Computed values

Task: estimate the DFT-HSE06 result for Zr2CuAs4 (P-4m2).
Answer: electronic DOS in a window of about ±0.2 eV centered on the Fermi energy 0.169 states/eV per atom

Task: estimate the DFT-HSE06 result for strontium pyrotantalate (C2/m) (constrained to the Ca2Ta2O7 lattice).
Answer: theoretical bandgap 6.2 eV
In experiments on unstrained Sr2Ta2O7 (Cmcm), the band gap is 4.6 eV.

Q: What does optB88-vdW give for HfTaNbC2 (C2)?
A: The electronic DOS in a window of about ±0.4 eV centered on the Fermi energy is 0.341 states/eV per atom.

Task: estimate the DFT-PBEsol result for HfNbInAl (P4mm).
Answer: volume 19 Å3/atom

Q: What does GW (G₀W₀@HSE06) give for GaBP2 (P-4m2) (+0.8% uniaxial strain along [100])?
A: The theoretical bandgap is 1.5 eV.

Task: estimate the DFT-PBEsol result for HgGaAlS3Se (P1) (-3% biaxial strain in (010), no Poisson relaxation).
Answer: static relative permittivity 11

Q: What does PET-OMAD-S (machine-learned potential) give for monoclinic zirconium(IV) oxide (P21/c)?
A: The volume is 12 Å3/atom.
In the lab, ZrO2 (P21/c) shows a volume of 11.74 Å³/atom (diffraction).

Task: estimate the DFT-r2SCAN result for YSc2AlN4 (Cmmm) (biaxially strained by +1.2% in the (010) plane).
Answer: strain energy 3.248 meV atom⁻¹ and direction-averaged in-plane stress σip (positive for tension) 3.862 GPa

Task: estimate the PBEsol+DMFT result for cobalt(II) metavanadate (C2/m).
Answer: largest long-lived d-shell local moment in the paramagnetic state 2.749 μ_B and max. instantaneous d moment 2.807 μ_B

Task: estimate the HISS result for La2GaFeO6 (R-3) (remark: not the ground state).
Answer: theoretical bandgap 4.3 eV

Q: What does PET-OMat-S (machine-learned potential) give for W2IrPt (Pmmm)?
A: The Voigt–Reuss–Hill shear modulus is 162.3 GPa, the isotropic Young's modulus in the Voigt–Reuss–Hill (VRH) scheme is 412.3 GPa, the Poisson's ratio νH in the Hill approximation is 0.270, the longitudinal sound velocity vl (polycrystalline) is 5.029 km s⁻¹, the polycrystalline transverse sound velocity is 2.822 km s⁻¹ and the Debye temperature from elastic wave velocities is 376.0 K.

Task: estimate the DFT-PBEsol result for NaCdPSe4 (I-4).
Answer: E_form -0.4 eV atom⁻¹

Task: estimate the DFT-PBEsol result for InAlO3 (R3c).
Answer: elastic stiffness c13 92.54 GPa, elastic stiffness c33 250.6 GPa, elastic stiffness c44 93.67 GPa, Poisson's ratio νH in the Hill approximation 0.263, longitudinal sound velocity vl (polycrystalline) 7.166 km s⁻¹ and polycrystalline transverse sound velocity 4.062 km s⁻¹

Q: What does DFT-PBEsol give for CaPtO3 (Cmcm)?
A: The theoretical lowest direct band-gap energy E_dir is 1.329 eV.

Task: estimate the DFT (LDA) result for Nb3Pd2 (I4/mmm).
Answer: electronic DOS in a window of about ±0.2 eV centered on the Fermi energy 0.761 states/eV per atom

Task: estimate the DFT-PBEsol result for LiYPtPb (F-43m).
Answer: bulk modulus B 94 GPa

Q: What does PBEsol+U give for Ba2TiTaO6 (P4/mmm) (constrained to the Ba2ZrTaO6 lattice)?
A: The electronic DOS in a window of about ±0.2 eV centered on the Fermi energy is 0.252 states/eV per atom.

Task: estimate the DFT-r2SCAN result for Ga2NAs (P3m1) (biaxially strained by +0.5% in the (0001) plane).
Answer: c-axis resistivity–mean free path product 108.8 10⁻¹⁶ Ω m², strain energy 0.567 meV atom⁻¹ and direction-averaged in-plane stress σip (positive for tension) 1.040 GPa

Q: What does DFT (LDA) give for Sn2Si2CGe3 (Amm2) (remark: without LO-TO splitting)?
A: The ω_max(Γ) is 525 cm⁻¹.

Task: estimate the DFT-PBEsol result for YRh2NiB (P4/mmm).
Answer: electronic DOS in a window of about ±0.2 eV centered on the Fermi energy 0.064 states/eV per atom, Voigt–Reuss–Hill shear modulus 85.78 GPa, isotropic Young's modulus in the Voigt–Reuss–Hill (VRH) scheme 223.8 GPa, elastic stiffness c11 361.6 GPa, elastic stiffness c12 121.2 GPa and elastic stiffness c13 108.0 GPa

Task: estimate the DFT-PBEsol result for Tl2Ga2AlAs5 (R3m) (remark: without LO-TO splitting).
Answer: ω_max(Γ) 348 cm⁻¹

Q: What does DFT-PBEsol give for diyttrium triselenide (C2/m)?
A: The E_form is -1.9 eV atom⁻¹.

Task: estimate the DFT-PBEsol result for Si7C (P-4m2) (biaxially strained by -0.8% in the (110) plane).
Answer: minimum optical phonon frequency ω_min at the Γ point (imaginary modes negative) 98.57 cm⁻¹, orientation-averaged phonon thermal conductivity at room temperature 33.43 W/(m K), phonon thermal conductivity perpendicular to the c-axis at room temperature 36.67 W/(m K), lattice thermal conductivity in the c direction at room temperature 26.94 W/(m K) and mean phonon thermal conductivity κph at room temperature, excluding phonon-isotope scattering 34.28 W/(m K)

Q: What does SevenNet-0 (machine-learned potential) give for Ta2V4CN2 (C2)?
A: The Voigt–Reuss–Hill shear modulus is 65.69 GPa, the isotropic Young's modulus in the Voigt–Reuss–Hill (VRH) scheme is 179.7 GPa, the Poisson's ratio νH in the Hill approximation is 0.368, the longitudinal sound velocity vl (polycrystalline) is 5.781 km s⁻¹, the polycrystalline transverse sound velocity is 2.643 km s⁻¹ and the Debye temperature from elastic wave velocities is 388.6 K.